Crystal	Space group	System	experiment	Functional	Mean atomic volume [Å^3/atom]
(Co₀.₂₅Cr₀.₇₅)₂B	I4/mcm	configurationally random alloy	-	r2SCAN	9.2
scheelite-type barium tungstate	I4₁/a	-	-	r2SCAN	16.8
CuAl₀.₇₅Fe₀.₂₅S₂	I4̄2d	configurationally random alloy	-	r2SCAN	18.4
Ni₀.₇₅Mg₀.₂₅O	Fm3̄m	configurationally random alloy	-	r²SCAN+U	9.2
Nb₁₄S₅	Pnma	-	volume = 16.24 Å³/atom (diffraction)	r2SCAN	16.4
ScAgAu₃	I4/m	configurationally random alloy	-	r2SCAN	17.7
ordered Sn₀.₅Ge₀.₅S	P2₁/m	-	-	r²SCAN+rVV10	22.9
(Fe₀.₇₅Rh₀.₂₅)₂O₃	R3̄c	configurationally random alloy	-	r²SCAN+U	10.3
Nb0.75Ta0.25As	I41md	random alloy	-	r2SCAN	17.5
Y₂.₁₆₇Sc₃.₈₃₃WO₁₂	R3̄	configurationally random alloy	-	r2SCAN	12.1
Fe₀.₇₅Ni₀.₂₅Si	P2₁3	configurationally random alloy	-	r2SCAN	10.8
La2NiPtO6	P21/c	-	-	r²SCAN+U	12.5